Crystal, Symmetry, System, Method, Remark, Result, expt.
ordered LiTa0.5Nb0.5O3, "R3, no. 146", biaxially strained by -0.75% in the (0001) plane, GGA-PBE, -, "energy relative to the unstrained cell 1.079 meV/atom; mean in-plane stress, positive in tension -1.691 GPa", -
ordered Sr0.25Ca0.75Si2, "C222, no. 21", [010] axis strained uniaxially by -1.2%, GGA-PBEsol, -, calculated band gap 0.00 eV, -
TaOTe, "Cmmm, no. 65", -, GGA-PBE, -, formation energy -1.12 eV per atom, -
ordered Hf0.25Ti0.75Si0.5Ge0.5, "Pm, no. 6", "(001)-plane biaxial strain: -2.25%, cell clamped out of plane", r²SCAN, -, "density of states within about 0.2 eV of the Fermi level 0.275 states/eV per atom; energy relative to the unstrained cell 19.41 meV/atom; mean in-plane stress, positive in tension -8.880 GPa", -
LuAu3Al7, "R-3c, no. 167", -, MACE-MPA-0 (machine-learned potential), -, volume 17.9 Å³ per atom, volume = 17.52 Å³/atom (diffraction)
Nb5MoN6, "P-6m2, no. 187", -, PET-OMat-S (machine-learned potential), -, volume 11.0 Å³ per atom, -
6H-silicon carbide, "P6_3mc, no. 186", -, PW91, -, volume 10.6 Å³ per atom, "volume = 10.36 Å³/atom (6-layer polytype, diffraction)"
Li5AgCl6, "P-3m1, no. 164", [1-100] axis strained uniaxially by -1.5%, GGA-PBEsol, doubtful, longest distance from Cl to its first shell of neighbours 2.718 Å, -